First-principles data

Q: What does GGA-PBE give for RhCo3 [R-3m]?
A: The volume is 12.0 Å³ per atom.

Task: estimate the r²SCAN result for skutterudite cobalt triantimonide.
Answer: lattice constant a 9.051 Å, density 7.600 g/cm³ and mean distance to the nearest neighbour 2.525 Å
Measurements on it find a = 9.039 Å and a density of 7.64 g/cm³ (skutterudite).

Task: estimate the MACE-MPA-0 (machine-learned potential) result for ordered Sn$_{0.5}$Si$_{0.5}$C [#156] (remark: without LO-TO splitting).
Answer: top optical phonon 935 cm⁻¹

Q: What does r²SCAN give for MgScSe$_2$I [#119] (at 3 GPa)?
A: The lattice constant a is 4.182 Å, the lattice constant c is 15.92 Å, the density is 4.222 g/cm³, the mean distance to the nearest neighbour is 2.623 Å, the shortest distance from Mg to its first shell of neighbours is 2.544 Å and the longest distance from Mg to its first shell of neighbours is 2.544 Å.

Task: estimate the mBJ result for Ge$_3$N$_2$O$_3$ [#36].
Answer: mean electron mass 0.29 electron masses

Task: estimate the r²SCAN result for RuCuAl$_2$ [#123] (-3% biaxial strain in the (100) plane).
Answer: volume 12.7 Å³ per atom

Task: estimate the GGA-PBEsol result for TaMoN2 [P3m1] (+0.5% uniaxial strain along [0001]).
Answer: volume 10.3 Å³ per atom

Q: What does HSE06@PBE give for ordered W$_{0.75}$Mo$_{0.25}$S$_2$ [#187] (+1.2% shear strain between [0001] and [11-20])?
A: The calculated band gap is 1.43 eV.
In the lab, W0.75Mo0.25S2 (alloy, P63/mmc) shows a band gap of 2.27 eV (1 layer, 300 K, scanning tunnelling spectroscopy).

Task: estimate the rev-vdW-DF2 result for Ge2As2Te5 [P-3m1] (-2% biaxial strain in the (0001) plane).
Answer: energy relative to the unstrained cell 6.242 meV/atom and mean in-plane stress, positive in tension -1.866 GPa

Q: What does MACE-MPA-0 (machine-learned potential) give for SrAl$_2$ZrO$_6$ [#123] (remark: without LO-TO splitting)?
A: The top optical phonon is 820 cm⁻¹.

Task: estimate the r2SCAN+D3(BJ) result for half-Heusler lithium zinc arsenide.
Answer: hole mass (harmonic mean over directions) 0.172 m_e, shear modulus (Hill average) 48.90 GPa, Young's modulus (Hill average) 116.7 GPa, elastic constant C11 119.0 GPa and elastic constant C12 35.65 GPa

Q: What does GGA-PBE give for BiMnO$_2$S [#99] (on the lattice of BiCoO2S)?
A: The mean distance to the nearest neighbour is 2.107 Å and the mean distance from the Mn site to its 5 nearest neighbours is 2.013 Å.

Task: estimate the GGA-PBE result for Hf$_2$Ti$_3$VN$_6$ [#8] (+0.5% uniaxial strain along [001]).
Answer: density of states within about 0.4 eV of the Fermi level 0.402 states/eV per atom

Task: estimate the GGA-PBEsol result for wurtzite magnesium oxide (on the lattice of ZnO).
Answer: elastic Debye temperature 609.8 K
In the lab, unstrained MgO (periclase, Fm-3m) shows a Debye temperature of 940 K (approximate value).

Task: estimate the GGA-PBE result for GaAlBAs$_3$ [#156] (+1.6% biaxial strain in the (0001) plane).
Answer: lowest optical phonon at the zone centre (negative if imaginary) 61.03 cm⁻¹

Q: What does PBE+D3(BJ) give for Sb$_6$S$_2$Se$_3$Te$_4$ [#8]?
A: The energy of formation is -0.21 eV per atom.